DFT results

1. SrO$_2$ (Immm): HSE06+BSE exciton binding energy (lowest direct state) 2.005 eV
2. ordered ScNiGe$_{0.5}$Si$_{0.5}$ (P-6m2), in the Nd$_2$Ni$_2$GeSi lattice: HSE DOS near E$_F$ (about ±0.2 eV) 0.775 states/eV per atom
3. HfPt2Ga (P63/mmc), +1.5% biaxial strain in the (11-20) plane: SCAN+rVV10 calculated electronic band gap 0.0 eV
4. YIn$_2$SbTe$_6$ (Pm): r2SCAN+rVV10 average Y-site bond length (6 nearest neighbors) 3.084 Å
5. LaPdGaZn (R3m): r²SCAN electron-phonon resistivity at 300 K 65 uOhm cm
6. SiSeSF$_5$ (Cm): rVV10 calculated electronic band gap 0.0 eV
7. Ni$_3$Sn (I4/mmm): r²SCAN electron-phonon resistivity at 300 K 7 uOhm cm; vs experiment: Ni3Sn (P63/mmc): resistivity 6.5 μΩ cm (single crystal, 300 K, resistivity with current along c)
8. CeSn$_3$O$_8$ (Pm-3m): r2SCAN+rVV10 atomic volume 12 A^3/atom
9. ordered In$_{0.5}$GaAl$_{0.5}$PN (Pmm2): mTASK DOS near E$_F$ (about ±0.4 eV) 0.051 states/eV per atom
10. Ca$_4$Cd (I4/m): PET-OMAD-S (machine-learned potential) atomic volume 35 A^3/atom
11. Ti2SiN (R-3m): r²SCAN formation energy -1.2 eV/atom
12. Ti$_3$MoAl$_2$ (P-3m1): GGA-PBEsol K$_0$ 147 GPa